BPSe4 (I-4) was studied in GGA-PBEsol, where its mean atomic volume equals 22.2 Å^3/atom. Within HSEsol, zinc-blende BeSe (F-43m) is found to have a theoretical bandgap energy of 3.38 eV. Experimentally, BeSe (F-43m) has a band gap of 4.0 eV. Within r2SCAN+D3(BJ), C2GeSi (P-6m2) (ε_[1-100] = -3%, uniaxial) is found to have a mean atomic volume of 14.7 Å^3/atom. Within GGA-PBEsol, HfRh3 (Pm-3m) is found to have a ρ of 13.70 g cm⁻³, an average nearest-neighbor distance ⟨d_NN⟩ of 2.754 angstrom, an a of 3.895 angstrom and a mean distance d_avg of the 12 nearest atoms from the Rh site of 2.754 angstrom. Experiment gives HfRh3 (Pm-3m) a = 3.912 Å (experimental value quoted from earlier work). Ti2CGe MAX phase (P63/mmc) was studied in AM05, where its E_form equals -0.89 eV/atom. Li (Fm-3m) was studied in PET-OMAD-S (machine-learned potential), where its G_Hill equals 6.42 GPa, its Young's modulus E in the Hill approximation equals 16.62 GPa, its C11 equals 17.19 GPa, its C12 equals 11.55 GPa, its C44 equals 11.04 GPa and its polycrystalline Poisson's ratio ν (Hill average) equals 0.294. Experimentally, Li (bcc, Im-3m) has a shear modulus of 4.24 GPa (298 K), a Young's modulus of 11.7 GPa and a Poisson's ratio of 0.36 (298 K). MgO2Zn (P-4m2) ((100) plane strained biaxially by +2%) was studied in CHGNet 0.3.0 (machine-learned potential), where its strain energy equals 5.548 meV/atom and its average in-plane normal stress (+ tensile, − compressive) equals 3.523 GPa. hexagonal GaN was studied in PBEsol on HSE06 bands+SOC, where its in-plane (ab) hole mobility at 300 K equals 64.78 cm²/(V s), its mobility of holes in the c direction at 300 K equals 49.14 cm²/(V s), its mean in-plane hole mobility at 300 K (plane of strain) equals 56.96 cm²/(V s) and its mobility of holes along the normal to the strained plane at T = 300 K equals 64.78 cm²/(V s). Measurements on it find a hole mobility of 10 cm²/(V s), a hole mobility of 30 cm²/(V s) (wurtzite, highest value) and a hole mobility of 30 cm²/(V s) (wurtzite, 300 K). C2Re (P63/mmc) was studied in vdW-DF-C09, where its mean density of states in a window of roughly ±0.2 eV centred on E_F equals 0.383 states/eV per atom. Within GGA-PBEsol, MgSe3Si (R-3) is found to have a G_Hill of 31.78 GPa, a Young's modulus E in the Hill approximation of 82.41 GPa, a C11 of 123.2 GPa, a C12 of 54.42 GPa and a C13 of 37.33 GPa. Within GGA-PBEsol, InNaSe2 (R-3m) is found to have an a of 3.973 angstrom, a lattice constant c of 20.91 angstrom, a ρ of 5.154 g cm⁻³ and an average nearest-neighbor distance ⟨d_NN⟩ of 2.824 angstrom. When it is measured, a = 3.972, c = 20.89 Å (diffraction). wurtzite BeS (P63mc) was studied in GGA-PBEsol, where its directionally averaged hole effective mass (harmonic mean) equals 0.573 m0, its G_Hill equals 65.11 GPa, its Young's modulus E in the Hill approximation equals 159.7 GPa, its C11 equals 191.0 GPa and its C12 equals 57.65 GPa.